When CdZnSnO4 [P2/m] is calculated with HSE, the calculated lowest direct band-gap energy E_dir is 2.387 eV and the median of the energy distribution of optical transitions is 9.885 eV. When La4NiPt3Sn2 [Cm] (-1% biaxial strain in the (010) plane) is calculated with r²SCAN, the first-shell Sn bond distance (max.) is 2.890 Å and the strain along the (010) plane normal is 1.287 %. We ran HSE on InGa2Al2P5 [C222] and found that its volume per atom is 21.4 Å^3/atom. We ran GGA-PBEsol on Rb3NiO2 [P42/mnm] (no spin) and found that its volume per atom is 23.5 Å^3/atom. When NaAgS [Cmme] is calculated with SevenNet-0 (machine-learned potential), the volume per atom is 24.8 Å^3/atom. We ran PET-OMat-S (machine-learned potential) on PtNi6AgAl8 [Cmmm] and found that its formation energy is -0.61 eV per atom. We ran r2SCAN+D3(BJ) on kesterite-type Cu2ZnSiS4 and found that its hole effective mass mh* harmonically averaged over directions is 1.142 m₀. When Ag3CuRu2 [Amm2] (-0.75% biaxial strain in the (001) plane) is calculated with r²SCAN, the density of electronic states g(E) within roughly 0.2 eV on either side of the Fermi level is 0.669 states/eV per atom, the spin polarisation near the Fermi level is -49.62 %, the max. atomic spin moment ms is 1.861 μB, the elastic strain energy is 1.353 meV/atom and the average in-plane stress (tensile positive) is -1.777 GPa. When Ba2CoZnO2S2 [P3m1] (+2.4% biaxial strain in the (0001) plane) is calculated with HSE, the calculated band gap Eg is 2.71 eV. When CsAuTeSe2 [C2/c] is calculated with r²SCAN, the calculated lowest direct band-gap energy E_dir is 1.558 eV. We ran GGA-PBEsol on VRuGa [P63/mmc] and found that its elastic stiffness c33 is 449.9 GPa, its elastic stiffness c44 is 18.71 GPa and its ν_VRH is 0.385. We ran GGA-PBEsol on GaIn3P2Sb2 [Amm2] and found that its Debye temperature from elastic constants is 244.2 K. We ran HSE on Zr2MoGe2 [P4/mbm] and found that its density of electronic states g(E) within roughly 0.2 eV on either side of the Fermi level is 0.243 states/eV per atom. When NbSnS4 [C2/m] is calculated with rev-vdW-DF2, the volume per atom is 21.6 Å^3/atom. When NiCu6 [C2/m] (-1.5% uniaxial strain along [010]) is calculated with HSE, the volume per atom is 11.7 Å^3/atom. We ran GGA-PBEsol on CuFeBr2I2 [P1] (-2% biaxial strain in the (010) plane) and found that its electron effective mass is 3.40 m₀. We ran HSE on Sc4La4Sb3As [Amm2] and found that its calculated band gap Eg is 0.00 eV. When beta-SnS (+3% biaxial strain in the (001) plane) is calculated with r²SCAN, the elastic strain energy is 7.009 meV/atom and the average in-plane stress (tensile positive) is 1.462 GPa. We ran rev-vdW-DF2 on Ni10SnSiSe4 [Cmmm] (-1.6% uniaxial strain along [001]) and found that its volume per atom is 14.7 Å^3/atom. We ran HSE on ZnSnP14 [Pnma] (-1.5% uniaxial strain along [010]) and found that its calculated lowest direct band-gap energy E_dir is 1.891 eV, its elastic strain energy is 2.691 meV/atom and its uniaxial stress (+ tensile, − compressive) is -2.778 GPa. In experiments on unstrained ZnSnP14 (Pnma), the band gap is 1.6 eV. We ran MS2 on YHf2Co3 [P4/mmm] (remark: doubtful: it includes the strain energy of another functional's geometry) and found that its formation energy is -0.46 eV per atom. We ran r²SCAN on Y2WCo2 [Immm] and found that its density is 8.547 g cm⁻³, its mean NN distance is 2.615 Å, its a is 3.891 Å, its lattice parameter b is 5.370 Å, its lattice parameter c is 8.918 Å and its average W-site bond length (4 nearest neighbors) is 2.395 Å. When Sc2SbBi [R-3m] is calculated with PET-OMat-S (machine-learned potential), the formation energy is -0.79 eV per atom. We ran GGA-PBEsol on BaCd3O4 [Cmmm] (on the lattice of BaSr3O4) and found that its density of electronic states g(E) within roughly 0.2 eV on either side of the Fermi level is 0.258 states/eV per atom.